{"formula": "GdHg7", "sg": "Fm-3m", "xc": "r²SCAN", "formation enthalpy [eV per atom]": -0.15}
{"formula": "cubic Pt3Sc", "sg": "Pm-3n", "xc": "GGA-PBE", "formation enthalpy [eV per atom]": -0.68, "expt.": "Pt3Sc (Pm-3m): formation enthalpy = -380 kJ/mol"}
{"formula": "trigonal Cu3TlSe2", "sg": "P-3m1", "xc": "r²SCAN", "formation enthalpy [eV per atom]": -0.20}
{"formula": "rhombohedral TaMn2LiO6", "sg": "R3", "xc": "r²SCAN", "formation enthalpy [eV per atom]": -2.48}
{"formula": "rhombohedral TiMgAc2O6", "sg": "R-3", "xc": "r²SCAN", "formation enthalpy [eV per atom]": -3.57}
{"formula": "triclinic Fe2Li3O5", "sg": "P-1", "xc": "r2SCAN+U", "formation enthalpy [eV per atom]": -1.81}
{"formula": "ZnThN2", "sg": "P4/nmm", "xc": "r²SCAN", "formation enthalpy [eV per atom]": -0.89}
{"formula": "cubic MoMgBa2O6", "sg": "Fm-3m", "xc": "GGA-PBE", "formation enthalpy [eV per atom]": -2.63}